Calculated properties

trigonal Ta2InCuS4 [P3m1, No. 156]; r2SCAN+rVV10; energy of formation -0.96 eV/atom
tetragonal TaCu2AgSe4 [P-42m, No. 111]; r2SCAN; electronic permittivity by r2SCAN 6.68
V5Si3 [I4/mcm]; r2SCAN; density 5.48 g/cm³; energy above competing phases -74 meV/atom; cohesive energy 5.28 eV/atom; states at Fermi level 0.58 per eV per atom; vs measured: density = 5.27 g/cm³ (specific gravity)
tetragonal Pt2Fe [I4/mmm, No. 139], neutral Fe monovacancy; r2SCAN; change of the net moment by a vacancy -3.21 μB
TaW2C3 [P-62m], interstitial H; r2SCAN; binding energy of one added H atom -0.02 eV; volume that one added H atom takes up 2.2 Å³; change of the cell's net moment with one H atom added 0.00 μB
triclinic UB6O12 [P-1, No. 2]; r2SCAN; net moment 0.00 μB/atom
Ag4Hf3S8 [P4332]; r2SCAN+rVV10; net moment 0.00 μB/atom
Sn2(BF4)F3 [Pnma]; r2SCAN; bulk modulus 16 GPa
tetragonal SnCu2CaSe4 [I-4, No. 82]; r2SCAN; bulk modulus 53 GPa
tetragonal MnLa2O4 [P4_2/ncm, No. 138]; r2SCAN+U; volume 14.7 Å³/atom
triclinic Zn2Cu2Ge3I12 [P-1, No. 2]; r2SCAN+rVV10; volume 33.9 Å³/atom
rhombohedral aluminum monoselenide [R3m, No. 160]; r2SCAN+rVV10; barrier to sliding 1.05 meV/Å²; barrier to sliding, at the harder gap if there are two 1.05 meV/Å²
orthorhombic PbCu4Ti2 [Cmcm, No. 63]; r2SCAN; volume 16.5 Å³/atom
monoclinic GaYCaGeO6 [Pc, No. 7]; r2SCAN; electronic permittivity by r2SCAN 4.08
L12 SnNi3 [Pm-3m, No. 221]; r2SCAN; computed band gap 0.00 eV; vs measured: SnNi3 (P63/mmc): band gap = 0 eV (metallic, no gap)
monoclinic VAg2KO4 [C2/c, No. 15]; r2SCAN+rVV10; volume 15.4 Å³/atom
rhombohedral potassium aluminum tungstate [R-3m, No. 166]; r2SCAN; volume 18.8 Å³/atom
orthorhombic Re7Zr2N14 [C222_1, No. 20], neutral N monovacancy, N-rich growth conditions; r2SCAN; defect formation energy 0.58 eV
tetragonal In4PtCs2 [I4/mmm, No. 139]; r2SCAN+rVV10, with faces that a learned potential relaxed and DFT didn't; formation energy of a 5 nm particle, from slabs that a learned potential relaxed and DFT didn't -0.144 eV per atom
rhombohedral Hf6Rb2N9 [R-3, No. 148]; r2SCAN; volume 15.4 Å³/atom
Tl31In(P2O7)8 [P3]; HSE06; computed band gap 2.79 eV
orthorhombic MoWS4 [Pnma, No. 62]; r2SCAN+rVV10; net moment 0.00 μB/atom
Cu2ZnSnSe3S [P1]; r2SCAN; volume 22.2 Å³/atom
Y3SbO6 [I213], Ca on Y's site; r2SCAN, against HSE06's band edges; defect's donor level, below the conduction-band bottom 2.00 eV; defect's acceptor level, above the valence-band top 1.52 eV; defect's deepest level, from the nearer band edge 1.52 eV